When a neutral Ga-on-Se antisite (site 1 of 2) in trigonal Ga3InSe2S2 [P3m1, no. 156] (32-atom cell, from the pure elements) is calculated with PBE+D3(BJ) (remark: doubtful), the defect formation energy is 2.90 eV.
When Ta2NbGe3Si3 [C2] is calculated with PBE (remark: doubtful: it includes the strain energy of another functional's geometry), the energy of formation is -0.34 eV/atom.
When a neutral In vacancy (next to 2 N and 2 P) in In3AlNP3 [Amm2] (32-atom cell) is calculated with AM05 (remark: doubtful: the moment doesn't fit the electron count, so bands are partly filled on this k-mesh), the net spin moment of the cell is 1.349 μB and the largest spin moment on one atom is 0.350 μB.
We ran PET-MAD-S 1.6 (machine-learned potential) on a sheet of Sb4TeS5 (remark: doubtful: it relaxed to a cell whose proportions differ from the given one's by over 8%) and found that its energy of mixing from Sb2Te3 and Sb2S3 as such sheets is 36.97 meV/atom.
Experiment gives Nb3Ge (Pm-3n) a volume of 17.25 Å³/atom (diffraction). We ran MACE-MPA-0 (machine-learned potential) on A15 niobium-germanium [Pm-3n, no. 223] and found that its volume is 17.1 Å³/atom.
We ran MS2 on rhombohedral RuAl (ruthenium aluminide) [R-3m, no. 166] and found that its density of states within about 0.4 eV of the Fermi level is 0.712 states/eV per atom.
We ran r²SCAN on a (101) slab of tetragonal Ni2B (dinickel boride) [I4/mcm, no. 140] (4.8 Å film) and found that its mean distance to the nearest neighbour is 2.032 Å, its distance between the film's outermost nuclei is 3.502 Å and its shortest distance between two atoms is 2.030 Å.
When a two-dimensional crystal of trigonal Al2SeS [P3m1, no. 156] (1 layer) is calculated with PBE+D3(BJ), the electron affinity is 3.98 eV.
When a (101) slab of tetragonal CuO (cupric oxide) [P42/mmc, no. 131] (10.1 Å film) is calculated with SevenNet-l3i5 (machine-learned potential), the surface energy is 0.60 J/m2.
When SiO2 (amorphous) is measured, the ionisation energy is 9.4 eV. When a (100) slab of cristobalite silica [P41212, no. 92] (5.0 Å film) is calculated with r²SCAN, the ionization energy is 8.93 eV.
When a two-dimensional crystal of SnNb3Se6S2 is calculated with WC (remark: doubtful: it includes the strain energy of another functional's geometry), the energy of mixing from Nb3SnS8 and Nb3SnSe8 as such sheets is 9.745 meV/atom.
We ran LDA on orthorhombic NbTa5C3N3 [Amm2, no. 38] (remark: doubtful: it includes the strain energy of another functional's geometry) and found that its energy of formation is -0.87 eV/atom.
Experimentally, bulk Sb2Te3 (R-3m) has a band gap of 0.3 eV (300 K). We ran LDA on a two-dimensional crystal of rhombohedral Sb2Te3 (antimony(III) telluride) [R-3m, no. 166] (3 layers) and found that its calculated band gap is 0.24 eV.
When a Pb substitutional on Sb in a sheet of BiSbTe3 (1 in 4) is calculated with PBE, the work function is 5.11 eV.
When a (010) slab of monoclinic zirconium tantalum nitride ZrTaN2 [C2/m, no. 12] (6.1 Å film) is calculated with PBEsol, the mean distance to the nearest neighbour is 2.094 Å, the distance between the film's outermost nuclei is 4.691 Å and the shortest distance between two atoms is 1.998 Å.
When cubic lithium sodium silver sulfide Li4NaAg3S4 [P-43m, no. 215] is calculated with SevenNet-0 (machine-learned potential), the volume is 18.8 Å³/atom.
When a (001) film of HfGe2 (about 9 Å thick, with Zr for the outermost Hf) is calculated with LDA, the density of states within about 0.2 eV of the Fermi level is 0.364 states/eV per atom.
When In4TeSeS2 [P3m1] is calculated with r²SCAN+D3(BJ)-ATM (remark: doubtful), the mean electronic relative permittivity is 7.235.
We ran SevenNet-0 (machine-learned potential) on NbMo2 [P-3m1] and found that its lowest optical phonon at the zone centre (negative if imaginary) is 117.6 cm⁻¹.
We ran PBEsol on a neutral H interstitial in MgGeN2 [R-3m] (28-atom cell, from the pure elements) and found that its defect formation energy is 2.63 eV.
When Li2TaNbO6 [C2] is calculated with PBE (remark: doubtful: the cell and its end members may not have kept one structure), the energy of mixing from LiNbO3 and LiTaO3 in the C2/m structure is 0.854 meV/atom.
We ran PBE+rVV10L on a neutral Pd-on-Pt antisite in L10 PdPt [P4/mmm, no. 123] (under -0.5% of biaxial strain in the (001) plane, 32-atom cell) (remark: doubtful) and found that its density of states within about 0.4 eV of the Fermi level is 1.499 states/eV per atom.
We ran PBE on a neutral In vacancy in a sheet of InGaSe2 (32-atom cell, from the pure elements) and found that its defect formation energy is 2.82 eV.
We ran PBE on triclinic TiGeSi2N4O2 [P1, no. 1] and found that its energy of mixing from GeSiN2O and TiSiN2O in the Cm structure is 18.96 meV/atom.
In the lab, RhNiAs (P4/nmm) shows a = 3.55, c = 6.157 Å (powder X-ray diffraction). When RhNiAs [P4/nmm] is calculated with PBEsol, the lattice constant a is 3.558 Å and the lattice constant c is 6.112 Å.
We ran PBEsol on a (101) slab of tetragonal thorium germanide Th3Ge2 [P4/mbm, no. 127] (5.5 Å film) and found that its surface energy is 1.63 J/m2.
When a neutral Ru vacancy in hexagonal intermetallic WRu [P-6m2, no. 187] (36-atom cell, Ru-rich) is calculated with PET-OMAD-S (machine-learned potential), the defect formation energy is 3.34 eV.
When a (11-20) slab of LiNbO3-type lithium tantalate (10.3 Å film) is calculated with PBE0@PBE, the electron affinity is 2.41 eV.
When PbCdSnTe3 [Cm] is calculated with PBEsol, the mean distance from Te to its 6 nearest neighbours is 3.125 Å.
We ran MACE-MPA-0 (machine-learned potential) on a neutral Se vacancy in tetragonal Mg3S2Se [I-4m2, no. 119] (30-atom cell, from the pure elements) and found that its defect formation energy is 4.36 eV.
We ran r²SCAN on tetragonal SbSe3 [P4/mmm, no. 123] and found that its density of states within about 0.2 eV of the Fermi level is 0.532 states/eV per atom.
We ran PBEsol on an As substitutional on S in thiospinel nickel cobalt sulfide (6.25% As) and found that its density of states within about 0.4 eV of the Fermi level is 0.492 states/eV per atom.